We ran PBEsol on intermetallic V4NiPd [Cmmm, #65] (-3% biaxial strain in the (001) plane) (remark: without LO-TO splitting) and found that its maximum zone-center phonon frequency (no LO-TO splitting) is 325 cm⁻¹.
When intermetallic Ir2CoGa [P4/mmm, #123] is calculated with PBEsol (remark: not the ground state; without LO-TO splitting), the maximum zone-center phonon frequency (no LO-TO splitting) is 249 cm⁻¹.
We ran r2SCAN on ordered KLiSe0.5Te0.5 [P4mm, #99] (remark: without LO-TO splitting) and found that its maximum zone-center phonon frequency (no LO-TO splitting) is 350 cm⁻¹.
We ran PBEsol on Ga3Al3As2Sb4 [P3m1, #156] (remark: without LO-TO splitting) and found that its maximum zone-center phonon frequency (no LO-TO splitting) is 348 cm⁻¹.
When GaBiSe (gallium bismuth selenide) [P21/m, #11] (on the lattice of AlBiSe) is calculated with rVV10 (remark: without LO-TO splitting), the maximum zone-center phonon frequency (no LO-TO splitting) is 235 cm⁻¹.
We ran rVV10 on Sn2PtSSe5 [P3m1, #156] (at 4 GPa) (remark: without LO-TO splitting) and found that its maximum zone-center phonon frequency (no LO-TO splitting) is 286 cm⁻¹.
When intermetallic RuAl5 [P-3m1, #164] is calculated with PBEsol (remark: without LO-TO splitting), the maximum zone-center phonon frequency (no LO-TO splitting) is 354 cm⁻¹.
When Y3AgO6 (yttrium silver oxide) [P2/m, #10] (on the lattice of La3AgO6) is calculated with PBEsol (remark: without LO-TO splitting), the maximum zone-center phonon frequency (no LO-TO splitting) is 553 cm⁻¹.
We ran PBEsol on Rb2AuCuSe2 [C2/m] (remark: without LO-TO splitting) and found that its maximum zone-center phonon frequency (no LO-TO splitting) is 316 cm⁻¹.
We ran PBEsol on TaWB (tantalum tungsten boride) [Cmcm, #63] (remark: without LO-TO splitting) and found that its maximum zone-center phonon frequency (no LO-TO splitting) is 621 cm⁻¹.
When BaO3 (barium oxide) [Aea2, #41] (at 5 GPa) is calculated with r2SCAN+D3(BJ) (remark: without LO-TO splitting), the maximum zone-center phonon frequency (no LO-TO splitting) is 942 cm⁻¹.
We ran PET-OMAD-S (machine-learned potential) on intermetallic CuNbAl2 [P4/mmm, #123] (remark: without LO-TO splitting) and found that its maximum zone-center phonon frequency (no LO-TO splitting) is 357 cm⁻¹.
When intermetallic Ti2Co [I4/mmm, #139] (at 4 GPa) is calculated with HSE06 (remark: without LO-TO splitting), the maximum zone-center phonon frequency (no LO-TO splitting) is 352 cm⁻¹.
We ran PBEsol on Cu2ZrP2 (copper zirconium phosphide) [P-3m1, #164] (+1.5% uniaxial strain along [0001]) (remark: without LO-TO splitting) and found that its maximum zone-center phonon frequency (no LO-TO splitting) is 348 cm⁻¹.
When Hg2Zn4SeTe5 [P3m1, #156] is calculated with MACE-MPA-0 (machine-learned potential) (remark: without LO-TO splitting), the maximum zone-center phonon frequency (no LO-TO splitting) is 189 cm⁻¹.
When zincite (zinc(II) oxide) is calculated with HISS (remark: without LO-TO splitting), the maximum zone-center phonon frequency (no LO-TO splitting) is 576 cm⁻¹. Measurements on it find a highest zone-centre phonon of 551.7 cm⁻¹ (single crystal, 10 K, inelastic neutron scattering).